Simulation summary

* TiV3 (space group Cmcm), (001) surface, 10.5 Å film: HSE computed energy band gap 0.00 eV
* TiSi (space group Cmmm), (100) surface, 5.4 Å film: v2-sregTM computed energy band gap 0.00 eV [lab value: bulk TiSi (Pnma): band gap 0 eV (metallic, no gap)]
* Au6Sn3Bi (space group Cmc2_1): DFT-LDA computed energy band gap 0.00 eV
* HfZrTaSe6 (space group R3), sheet, 2-layer: BEEF-vdW computed energy band gap 0.00 eV
* Mg2Cd3STe4 (space group Cm): HSE computed energy band gap 2.02 eV
* Al5NP4 (space group Imm2): GGA-PBEsol computed energy band gap 0.43 eV
* SnTe2 (space group P4_2/nmc): r2SCAN+D3(BJ) (remark: doubtful: the gap is so narrow that the bands may be crossed or inverted) computed energy band gap 0.09 eV
* MgZn2SSe2 (space group P3m1), (11-20) surface, 4.0 Å film: HSE computed energy band gap 3.64 eV
* NbW (110) (space group Amm2), 8.3 Å thick layer: HSE12s computed energy band gap 0.00 eV
* PtAl4Ge (space group P4/mmm), (101) surface, 13.8 Å film: HSE computed energy band gap 0.00 eV
* Nb4W3Mo2 (10-10) (space group P-3m1), 15.6 Å thick layer: HSE12s computed energy band gap 0.00 eV
* LaPd2SbP (100) (space group P4/nmm), 8.9 Å thick layer: HSE computed energy band gap 0.00 eV
* PtZn4Ag4 (space group Cm): r2SCAN+D3(BJ)+SOC computed energy band gap 0.00 eV
* RhPdZnAl (110) (space group P4mm), 6.4 Å thick layer: HSE computed energy band gap 0.00 eV
* BaI4 (space group P-1), (100) surface, 11.5 Å film: MS1 computed energy band gap 1.80 eV
* YHf5N6 (010) (space group C2/m), 4.8 Å thick layer: HSE computed energy band gap 0.00 eV
* FePt8, (100) film, about 8 Å thick ({110} on the underlying cubic axes): HSE computed energy band gap 0.00 eV
* La2AsTe (space group P4/mmm), (110) surface, 12.5 Å film: HSE computed energy band gap 0.00 eV
* Al2PAs (space group P2_1/m): HSEsol computed energy band gap 0.97 eV
* SrPbSe2 (110) (space group P4/mmm), 12.3 Å thick layer: GGA-PBEsol computed energy band gap 1.25 eV
* Ga2BAs3 (100) (space group I-4m2), 9.4 Å thick layer: HISS computed energy band gap 0.86 eV
* AgSnSiAs3 (space group P1): HSE computed energy band gap 0.20 eV
* Ag2In3 (100) (space group C2/m), 4.5 Å thick layer: HISS computed energy band gap 0.00 eV
* Ge3SeTe2 (11-20) (space group P3m1), 8.2 Å thick layer: HSE computed energy band gap 1.22 eV
* orthorhombic perovskite SmScO3: HSE computed energy band gap 4.17 eV [lab value: SmScO3 (Pnma): band gap 5.55 eV (film, ellipsometry)]
* Sc4InBiN2 (11-20) (space group P-6m2), 4.9 Å thick layer: HSE computed energy band gap 0.00 eV
* Zn2SnSiAs4 (space group I-42m), (100) surface, 11.4 Å film: HSE computed energy band gap 1.05 eV
* W2NiB2 (010) (space group Immm), 6.8 Å thick layer: r²SCAN computed energy band gap 0.00 eV
* EuCoGe3 (space group I4mm), (100) surface, 4.2 Å film: HSE computed energy band gap 0.00 eV
* BaSrRhGe (11-20) (space group R3m), 6.5 Å thick layer: r²SCAN computed energy band gap 0.00 eV
* WSTe (space group R3m), sheet, 2 layers: GW (G₀W₀@r2SCAN) computed energy band gap 1.17 eV
* MgV2O2F8 (space group C2/m), sheet, thickness 1 layer: HSE06+D3(BJ) computed energy band gap 5.49 eV